DFT results

Formula & Symmetry & Case & observed & Method & Remark & Result \\
\hline
O9 Pb2 Sr1 Ti3 & P4mm, tetragonal & substitutional vanadium impurity at the titanium site (site 1 of 3), 16.7% V & - & HSE06 & doubtful & calculated widest gap near the Fermi level 1.522 eV \\
kalsilite (KAlSiO4) & P63 & - & - & HSE03 & - & calculated widest gap near the Fermi level 6.085 eV; calculated gap between filled and empty levels 6.085 eV \\
Mg4 Na4 P1 Sb3 & Cm, monoclinic & V_Na[0] (site 4 of 4), 48-atom cell & - & HSE06 & - & calculated widest gap near the Fermi level 1.016 eV; calculated gap between filled and empty levels 0.000 eV; largest spin moment on one atom 0.082 μB \\
Ca2ZnN2 & I4/mmm & - & optical gap 1.6 eV (roughly, an indirect gap, at 300 K, by diffuse reflectance, on a polycrystal) & HSE06@PBE & - & calculated widest gap near the Fermi level 1.824 eV; calculated gap between filled and empty levels 1.824 eV \\